Crystal; Symmetry; Case; expt.; Method; Result
ThC2; No. 139; -; ThC2 (C2/c): volume 14.69 Å³/atom (diffraction); PBEsol; cell volume per atom 14.9 Å³/atom
Ir3ZrB; No. 221; -; -; r²SCAN; "plasmonic quality factor −ε1/ε2 at 633 nm 0.00; reflectivity at 633 nm 39 %; T_vis (daylight, 10 nm thick film) 32 %; polarised reflectance contrast ΔR at 633 nm 0 points; mean imaginary relative permittivity ε″ due to interband transitions in the 800–2500 nm range 37.3; mean absorption cross section per unit volume of a small sphere in water at wavelengths from 700 to 1350 nm 5.9 μm² per μm³"
BeMgGeSe4; No. 82; -; -; r2SCAN+rVV10; formation enthalpy -0.78 eV per atom
YSeS; P4/nmm; -; -; PBE; "calculated density 5.16 g/cm³; signed distance to the hull of all other phases (positive above) 52 meV atom⁻¹; atomization energy per atom 4.95 eV per atom; electronic DOS g(EF) 0.15 per eV per atom"
Ga3Pt4Dy2; No. 64; -; -; r2SCAN, quasi-harmonic to first order; "average linear CTE at 300 K (r2SCAN) 12.0 ppm/°C; mean linear CTE (300–1000 K, r2SCAN) 12.3 ppm/°C; average Grüneisen parameter at 300 K (r2SCAN) 2.31; constant-volume thermal pressure coefficient at 300 K from the r2SCAN functional 5.28 MPa/K"
In2Ba4N; No. 65; -; -; r²SCAN; "calculated density 5.39 g/cm³; signed distance to the hull of all other phases (positive above) 22 meV atom⁻¹; atomization energy per atom 3.10 eV per atom; electronic DOS g(EF) 0.73 per eV per atom"
Ti5Al2C3; R-3m; -; -; r²SCAN; "spectral bandwidth of optical hyperbolicity 0.00 eV; CIELAB chroma C*ab 2; perceptual lightness L* 73; a* (+ red, − green) 2; colour coordinate b* -2; lowest principal plasma energy 1.57 eV"
H5IO3; No. 7; -; -; r2SCAN+D4; "calculated density 2.68 g/cm³; signed distance to the hull of all other phases (positive above) 41 meV atom⁻¹"
Cd2LiNaSb2; No. 156; temperature: 300; -; Boltzmann equation in PET-MAD, on a structure that the potential relaxed and DFT didn't; "Tr(κL)/3 at 300 K (BTE, ML interatomic potential) 1.28 W/m-K; largest principal value of the lattice thermal conductivity tensor at 300 K (machine learning interatomic potential, phonon BTE) 1.34 W/m-K; min. principal κL (300 K, BTE, MLIP) 1.25 W/m-K; κL anisotropy (max/min) at 300 K from the phonon BTE with an ML potential 1.07; isotropic average of κl at 300 K in the absence of isotopic disorder (MLFF-based Boltzmann transport calculation) 1.29 W/m-K; average phonon linewidth-to-frequency ratio at 300 K from the Boltzmann transport equation with a machine-learned interatomic potential 7.8 %"
Rb2Po2O5; No. 119; -; -; r2SCAN+rVV10; formation enthalpy -1.27 eV per atom
AlLiSiS4; No. 16; wavelength: 1064; -; at 1064 nm, r2SCAN carried to HSE06's gap by Miller's rule; "largest phase-matchable effective SHG coefficient at 1064 nm 4.48 pm/V; nonlinear optical figure of merit d²/n³ for phase matching at 1064 nm 2.36 pm²/V²; powder SHG coefficient at 1064 nm 4.08 pm/V; d_max at 1064 nm for E(2ω) ∥ E(ω) 5.57 pm/V"
NbBaO3F; No. 36; -; -; at 0 K, r2SCAN; "maximum rij^S 69.01 pm/V; maximum clamped electro-optic figure of merit n³r 547.5 pm/V; maximum clamped n³r/ε (ε along the applied field) 10.56 pm/V"